Computed values

| crystal | symmetry | system | measured | functional | remark | volume per atom [A^3/atom] |
|---|---|---|---|---|---|---|
| Sc2Ge2Te5 | P-3m1 | biaxial ε∥ = +0.8%, (0001) plane | - | rev-vdW-DF2 | - | 29 |
| Na2TaNbO6 | Pm | - | - | MACE-MPA-0+D3(BJ) (machine-learned potential) | doubtful | 13 |
| NbMo | Pm-3m | - | - | DFT (PBE) | - | 17 |
| half-Heusler ZrCoBi | - | uniaxially strained by -1% along [001] | - | DFT (PBEsol) | - | 19 |
| NbW2MoO8 | Cmmm | - | - | DFT (PBE) | - | 11 |
| In4P2AsSb | Pm | +1.5% uniaxial strain along [001] | - | PET-OMat-S (machine-learned potential) | - | 30 |
| rhombohedral CdSnO3 | - | uniaxially strained by +1.6% along [0001] | - | DFT (PBEsol) | - | 13 |
| MgHf2Nb | Pmm2 | - | - | DFT (PBE) | - | 21 |
| Ti3PdSi4 | Pm | - | - | DFT (PBEsol) | - | 15 |
| HgZnSeTe | R3m | biaxial ε∥ = -1%, (10-10) plane | - | DFT (r2SCAN) | - | 29 |
| Sn5Si3 | R3m | - | - | DFT (PBEsol) | - | 29 |
| h-BN | P63/mmc | uniaxially strained by +3% along [0001] | unstrained BN (P63/mmc): volume = 9.04 Å³/atom (diffraction) | r²SCAN+rVV10 | - | 9 |